First-principles data

CaHfPt10 in P6/mmm, hexagonal; DFT (PBEsol); V/N 17 A^3/atom
SrAu5 in P6/mmm, hexagonal, ε_[0001] = -1.5%, uniaxial; DFT-LDA; wavenumber of the lowest-lying optical phonon at the Brillouin zone centre (negative if imaginary) 37.87 cm^-1
Se in P3121; r²SCAN+D4 (remark: doubtful: it relaxed to a cell whose proportions differ from the given one's by over 8%); theoretical lowest direct band-gap energy E_dir 1.325 eV; vs experiment: smallest direct gap = 1.95 eV (at an unstated temperature)
ordered Si0.5Ge0.5 in I212121, orthorhombic; r2SCAN meta-GGA; K0 85 GPa
Cu2ZnSnSe4 in I-42m, tetragonal, +0.5% isotropic strain within the (100) plane; HSEsol (remark: doubtful: it includes the strain energy of another functional's geometry); strain energy per atom 2.185 meV atom⁻¹
ZrSiS in P4/nmm, tetragonal, +1.6% strain along the [100] axis, no transverse cell relaxation; DFT (PBE); avg. NN distance rNN 2.632 Å; shortest Si–X distance (X in the first shell) 2.530 Å; distance from Si to its farthest first-shell neighbor 2.836 Å
ZrVN2 in P-6m2, hexagonal; r²SCAN+rVV10; N(E) within ~0.2 eV of EF 0.482 states/eV per atom
TaNb5AsP5 in Cm, monoclinic, +2.25% isotropic strain within the (010) plane; DFT (PBEsol); a-axis length 12.10 Å; unit-cell edge length b 3.268 Å; c-axis length 10.26 Å; crystallographic density Dx 7.471 g/cm3; avg. NN distance rNN 2.541 Å; shortest Nb–X distance (X in the first shell) 2.528 Å
LaYAl2O6 in I-42m, tetragonal; DFT (PBE); theoretical Eg 3.7 eV
ZnVAsO6 in Cm; r2SCAN meta-GGA; mean bond length between the Zn site and its 6 nearest neighbours 2.170 Å
4H diamond (C) in P63/mmc; DFT (PBEsol); Debye temperature from elastic constants 2234 K; vs experiment: C (diamond, Fd-3m): Debye temperature = 2230 K (limit as T approaches 0 K)
BaGa2O4 in Cc, on the lattice of PbGa2O4; PBE0@PBE; theoretical Eg 5.5 eV
ordered Ga0.5Al0.5As0.5Sb0.5 in P3m1, trigonal, +1% isotropic strain within the (0001) plane; optB88-vdW; V/N 27 A^3/atom
SnMoSSe3 in P3m1, trigonal; PBE+D3(BJ); N(E) within ~0.2 eV of EF 0.194 states/eV per atom
Ba2SrTi3O9 in Cmmm, orthorhombic, under an applied pressure of 5 GPa; r2SCAN meta-GGA; me* 0.61 m₀
Ta3Nb2C5 in C2/m, +2.4% biaxial strain in the (001) plane, other dimensions held; DFT (PBE); avg. NN distance rNN 2.243 Å; shortest C–X distance (X in the first shell) 2.231 Å; distance from C to its farthest first-shell neighbor 2.317 Å